First-principles data

Ba2ZrTiO6 (P4/mmm), +1.6% uniaxial strain along [001] | DFT-LDA | computed smallest direct gap: 2.163 eV
ZnTe (Cmcm) | GGA-PBE (remark: doubtful: it includes the strain energy of another functional's geometry) | formation energy: -0.14 eV/atom; vs expt.: ZnTe (F-43m): formation enthalpy = -30 kcal/mol (298 K)
KLaNBr (R3m) | r2SCAN+D4 | computed band gap: 2.54 eV
Pb2ZrSnO6 (P4/mmm) | r2SCAN+rVV10 | mean electron effective mass: 0.29 m_e
Lu4PO4Cl (C2/m) | SevenNet-0 (machine-learned potential) | bulk modulus: 68 GPa
Mg2SnHfO6 (R3) | GGA-PBEsol | mean electron effective mass: 0.40 m_e
ordered In0.625Ga0.375 (Pmmm) | revPBE+D3(BJ) | density of states within about 0.2 eV of the Fermi level: 0.421 states/eV per atom
Fe3CoNi2 (P4/mmm), +1% biaxial strain in the (001) plane | GGA-PBEsol | density of states within about 0.2 eV of the Fermi level: 0.874 states/eV per atom | spin polarisation near the Fermi level: -61.85 % | largest spin moment on one atom: 2.729 μB
Al4TeSe2S (P3m1) | PBE+D3(BJ) (remark: doubtful) | lattice constant c: 16.31 Å
SnSi5C4Ge2 (Pmm2) | GFN1-xTB (tight binding) | volume: 14.7 Å³/atom
ordered GaP0.4As0.6 (I-4m2), (001)-plane biaxial strain: -2.4% | GFN1-xTB (tight binding) | volume: 22.7 Å³/atom
K2PdCl4 (P4/mmm) | HSE06@PBE | computed smallest direct gap: 3.100 eV; vs expt.: optical gap = 1.83 eV (single crystal, 8 K, optical absorption)
ordered Ga0.75Al0.25P (Amm2), +1.5% equibiaxial strain in (001), other strain components zero | GGA-PBEsol | energy relative to the unstrained cell: 4.986 meV/atom | mean in-plane stress, positive in tension: 2.718 GPa
FeS (P4/nmm), +1.6% biaxial strain in the (001) plane | PBE+D3(BJ) | density of states within about 0.2 eV of the Fermi level: 0.539 states/eV per atom | mean Fermi velocity: 2.950 10⁵ m/s | energy relative to the unstrained cell: 5.263 meV/atom | mean in-plane stress, positive in tension: 3.621 GPa
KNaTa2O6 (P4/mmm) | SevenNet-l3i5+D3(BJ) (machine-learned potential) | bulk modulus: 194 GPa
NbZrO4 (P-4m2), (100)-plane biaxial strain: +1.5% | GGA-PBE | lattice constant c: 5.252 Å | density: 6.049 g/cm³ | mean distance to the nearest neighbour: 2.051 Å | shortest distance from Nb to its first shell of neighbours: 2.026 Å | longest distance from Nb to its first shell of neighbours: 2.055 Å | strain normal to the (100) plane: -1.074 %
half-Heusler MgCuSb, +1.5% equibiaxial strain in (001), other strain components zero | WC | density of states within about 0.2 eV of the Fermi level: 0.149 states/eV per atom
MoCoAl10 (R-3), (0001)-plane biaxial strain: +2.4% | WC | density of states within about 0.4 eV of the Fermi level: 0.468 states/eV per atom
MgZn3S2Se2 (P3m1), -2.25% uniaxial strain along [0001] | MACE-MPA-0 (machine-learned potential) | volume: 22.6 Å³/atom
Li3CuV2O6 (C2/m) | PBE+U | formation energy: -2.18 eV/atom
PtMn3 (Pm-3m) | GGA-PBEsol (remark: not the ground state; doubtful) | density of states within about 0.2 eV of the Fermi level: 1.223 states/eV per atom
OsRuB4 (Pmm2), (001)-plane biaxial strain: -1% | GGA-PBEsol | volume: 8.8 Å³/atom
HfTa2NbO8 (Imm2) | MACE-MPA-0 (machine-learned potential) (remark: without LO-TO splitting) | highest zone-center phonon frequency: 671 cm-1
FeNi3Si4 (R3) | SevenNet-l3i5 (machine-learned potential) | bulk modulus: 210 GPa
V3Se4 (C2/m), spin-paired calculation | GGA-PBE (remark: doubtful: it includes the strain energy of another functional's geometry) | energy relative to the ferromagnetic start: 97.28 meV per V atom
WTe2, sheet | r²SCAN | mean in-plane Young's modulus of the sheet: 91.49 N/m
LuYO3 (P3m1) | GGA-PBEsol (remark: doubtful) | computed band gap: 4.31 eV
GaBO2Te (Cc) | GGA-PBE | computed band gap: 1.03 eV
rock-salt YSb, lattice fixed to that of YBi | r²SCAN (remark: without LO-TO splitting) | highest zone-center phonon frequency: 141 cm-1
K2Na2OI2 (I4/mmm) | r2SCAN+rVV10 | formation energy: -1.54 eV/atom
Lu2AuAlSe5 (P3m1) | RPBE | density of states within about 0.2 eV of the Fermi level: 0.153 states/eV per atom
fcc Ga | r²SCAN | volume: 17.8 Å³/atom; vs expt.: Ga (Cmcm): volume = 18.63 Å³/atom (220 K, diffraction)